Simulation summary

When the (010) surface of MnCu2Zn6 (C2/m) (5.7 Å film) is calculated with DFT (PBEsol) (remark: not the ground state), the magnetization M is 0.41 μB per atom.
When a neutral antimony antisite on the phosphorus site (Sb_P) in orthorhombic ordered In₀.₅Ga₀.₅P₀.₅Sb₀.₅ (I2₁2₁2₁) (32-atom supercell, elemental reference states) is calculated with OFR2 (remark: doubtful: it includes the strain energy of another functional's geometry), the formation enthalpy is 0.46 eV.
We ran DFT (r2SCAN) on Cs3KAg2As2 (Pm) and found that its bulk modulus K is 19 GPa.
When the (010) facet of orthorhombic ZnInNO (Pmc2₁) (thickness t = 17.4 Å) is calculated with optB88-vdW, the electron affinity is 5.51 eV.
We ran DFT-LDA on a neutral iron antisite on the cobalt site (Fe_Co) in hexagonal FeCoSi (iron cobalt silicide) (P6̄2m) (27-atom supercell) and found that its DOS within ~0.4 eV of EF is 1.026 states/eV per atom, its near-EF spin polarization is -47.53 %, its net μ_spin per cell is 24.29 μ_B and its maximum local spin moment is 2.193 μ_B.
We ran r2SCAN+D4 on Ga2Al3O8 (C2/m) (remark: doubtful: it includes the strain energy of another functional's geometry) and found that its E_form is -2.71 eV/atom.
When a neutral Rh vacancy in MgRhPdGa (F-43m) (32-atom cell) is calculated with DFT (PBEsol), the DOS within ~0.4 eV of EF is 0.379 states/eV per atom.
We ran HSE06+D3(BJ) on a two-dimensional crystal of monoclinic HfTa₂Se₆ (hafnium tantalum selenide) (C2/m) (thickness 1 layer) and found that its DOS within ~0.2 eV of EF is 0.419 states/eV per atom.
We ran r2SCAN+SOC on the (112̄0) facet of rhombohedral Sr-Pd-Al compound Sr₂PdAl (R3m) (thickness t = 17.4 Å) and found that its work function Φ is 2.89 eV.
When rhombohedral PdNi₂Ge₄ (palladium nickel germanide) (R3̄m) is calculated with HISS, the DOS within ~0.4 eV of EF is 0.254 states/eV per atom.
We ran WC on the (001) facet of tetragonal VNbO₄ (vanadium niobium oxide) (I4₁/a) (thickness t = 5.1 Å) and found that its work function Φ is 4.60 eV.
We ran vdW-DF-cx on the neutral hydrogen interstitial (Hᵢ) in orthorhombic MgIrP (magnesium iridium phosphide) (Pnma) (24-atom supercell, elemental reference states) (remark: doubtful: it includes the strain energy of another functional's geometry) and found that its formation enthalpy is 0.67 eV.
When rhodium replacing cobalt (Rh_Co) (site 2 of 3) in orthorhombic La₂Co₅B₄ (lanthanum cobalt boride) (Fmmm) (substitution level 1/15) is calculated with r2SCAN+rVV10, the ΔE_sub is -0.66 eV.
When the neutral hydrogen interstitial (Hᵢ) in monoclinic SnSTe (C2) (24-atom supercell) is calculated with DFT (r2SCAN), the DOS within ~0.4 eV of EF is 0.203 states/eV per atom.
When rhombohedral Cs₄PbBr₆ is calculated with r2SCANh, the calculated maximum gap around the Fermi energy is 4.853 eV and the calculated energy separation between the highest filled and lowest empty states is 4.853 eV. In the lab, Cs4PbBr6 (R-3c) shows an optical gap of 3.94 eV (single crystal, 295 K, optical absorption).
We ran SevenNet-0 (machine-learned potential) on monoclinic Cu₄TiGeSe₆ (Cm) and found that its cell volume per atom is 22.3 Å^3/atom.